Simulation summary

crystal & symmetry & case & theory & remark & result & experiment \\
\hline
Zn$_3$V$_2$O$_8$ & Cmce, orthorhombic & - & r²SCAN & - & lattice parameter a 6.060 Å; lattice parameter b 11.56 Å; c-axis length 8.259 Å; crystallographic density D$_x$ 4.889 g/cm3; mean nearest-neighbour (NN) spacing 1.793 Å; minimum first-shell coordination distance d$_{min}$ of O 1.703 Å & a = 6.088, b = 11.489, c = 8.28 Å (single crystal, single-crystal X-ray diffraction, on the paper's own axes), density = 5000 kg/m³ \\
GeS$_2$ & - & two-dimensional crystal & PBE+SOC & - & VBM depth below vacuum 5.7 eV & - \\
beta-CuI & P6$_3$mc, hexagonal & - & HSE06 & - & theoretical E$_g$ 2.7 eV & CuI (sphalerite, F-43m): band gap = 3.06 eV (298 K) \\
LaCrGe2 & Cmcm & - & GGA-PBEsol & - & crystallographic density D$_x$ 6.733 g/cm3; mean nearest-neighbour (NN) spacing 2.663 Å; lattice parameter a 4.432 Å; lattice parameter b 17.00 Å; c-axis length 4.401 Å; mean bond length between the La site and its 15 nearest neighbours 3.349 Å & - \\
Ir$_2$NiCu$_3$ & P$\bar{3}$m1, trigonal & - & GGA-PBE & - & V/N 13 Å3/atom & - \\
Si$_2$GeN$_4$ & P2$_1$/m, monoclinic & +1% uniaxial strain along [010] & GFN1-xTB (tight binding) & - & frequency of the lowest Γ-point optical mode (negative values denote imaginary frequencies) 109.7 cm-1 & - \\
SiC & P$\bar{6}$m2, hexagonal & +1.2% biaxial strain in the (0001) plane & GFN1-xTB (tight binding) & doubtful & electron band mass 0.83 m_0 & unstrained SiC (phase not stated): electron mass = 0.6 m_e (mean value) \\
Al$_3$PAs$_2$ & Cmc2$_1$, orthorhombic & - & GFN1-xTB (tight binding) & - & V/N 21 Å3/atom & - \\
Co$_3$NiSi$_8$ & Pmmm, orthorhombic & - & GGA-PBEsol & - & lattice parameter a 3.761 Å; lattice parameter b 5.324 Å; c-axis length 7.530 Å; crystallographic density D$_x$ 5.068 g/cm3; mean nearest-neighbour (NN) spacing 2.293 Å & - \\
Rh2O3 & R-3c & - & GGA-PBEsol & - & theoretical E$_g$ 0.6 eV & band gap = 1.4 eV (I) \\
Cs$_5$Cl$_3$Br$_2$ & Immm, orthorhombic & - & PET-OMat-S (machine-learned potential) & - & G$_{Hill}$ 5.69 GPa; Hill Young's modulus E$_H$ 14.69 GPa & - \\
W$_2$MoSi$_6$ & C222, orthorhombic & +0.5% biaxial strain in the (010) plane & GGA-PBEsol & - & V/N 13 Å3/atom & - \\
YAl$_3$O$_6$ & R3, rhombohedral & - & MACE-MPA-0 (machine-learned potential) & - & G$_{Hill}$ 97.00 GPa; Hill Young's modulus E$_H$ 247.6 GPa; c$_{11}$ 359.4 GPa; c$_{12}$ 151.3 GPa; c$_{13}$ 91.17 GPa; c$_{33}$ 294.0 GPa & - \\
Mo$_2$Ga$_5$ & P4/mbm, tetragonal & +5.4% shear strain between [100] and [001] & GGA-PBE & - & D(E) averaged from about 0.4 eV below to about 0.4 eV above E$_F$ 0.487 states/eV per atom; E(ε) − E(0) 5.166 meV atom⁻¹; tangential stress 2.062 GPa & - \\
AuGa3 & Amm2 & - & MACE-MPA-0 (machine-learned potential) & - & V/N 19 Å3/atom & - \\
GaBP2 & P-4m2 & - & GGA-PBE & - & c$_{13}$ 65.24 GPa; c$_{33}$ 213.8 GPa; c$_{44}$ 89.50 GPa; Voigt-Reuss-Hill Poisson ratio ν$_{VRH}$ 0.207; calculated Vickers hardness (empirical relation) 12.04 GPa; polycrystalline longitudinal sound velocity 7.618 km s⁻¹ & - \\